Calculated properties

Q: What does r2SCAN meta-GGA give for rhombohedral CsIO₃ in R3m, rhombohedral?
A: The cell parameter a is 6.619 Å, the c-axis lattice parameter is 8.088 Å and the density is 4.996 g/cm3.
When it is measured, a = 6.605, c = 8.087 Å (296 K, diffraction). When CsIO3 (monoclinic) is measured, the density is 4.85 g/cm³.

Task: estimate the LAK result for rhombohedral SrSc₂HfO₆ in R3̄, rhombohedral.
Answer: calculated minimum direct band gap 5.002 eV

Task: estimate the HSE06 hybrid DFT result for rhombohedral Ca₂AuO₂Cl in R3̄m, rhombohedral ((0001)-plane biaxial strain: +2%, cell clamped out of plane) (remark: doubtful: the k-points may have missed a band edge, or a crossing of bands).
Answer: hole effective mass (harmonic mean over directions) 0.902 m_e

Task: estimate the DFT (PBEsol) result for MgCdScN in R3m.
Answer: aggregate compressional wave velocity VP 4.807 km/s, isotropic aggregate VS 2.455 km/s and Debye temperature (elastic) 319.1 K

Q: What does HSE12s give for trigonal VSiC₂ in P3m1, trigonal (uniaxially strained by -0.5% along [112̄0])?
A: The DOS near EF (about ±0.4 eV) is 0.213 states/eV per atom.

Q: What does TASK give for C2HgN2S2 in C2/m?
A: The me* is 1.16 m_e.

Q: What does vdW-DF-cx give for tetragonal Ba₂TcSe₄ in I4/mmm, tetragonal (+2.4% equibiaxial strain in (100))?
A: The DOS near EF (about ±0.2 eV) is 0.617 states/eV per atom.

Task: estimate the DFT (PBEsol) result for trigonal CoPt₂Ni₉ in P3̄m1, trigonal.
Answer: magnetic moment 0.68 Bohr magnetons per atom

Task: estimate the SG4 result for tetragonal AgCu₂AsSe₄ in I4̄2m, tetragonal.
Answer: average volume per atom 22.2 Å3/atom

Task: estimate the r2SCAN meta-GGA result for orthorhombic WB₄ in Immm, orthorhombic (shear strain of +2.25% between the [100] and [010] directions).
Answer: calculated band-gap energy 0.00 eV

Task: estimate the HSEsol result for HfCdGa2 in P4/mmm.
Answer: DOS near EF (about ±0.2 eV) 0.268 states/eV per atom and mean magnitude of the group velocity on the Fermi surface 9.151 10⁵ m/s

Task: estimate the HSE06 hybrid DFT result for dolomite (CaMgC₂O₆).
Answer: me* 1.64 m_e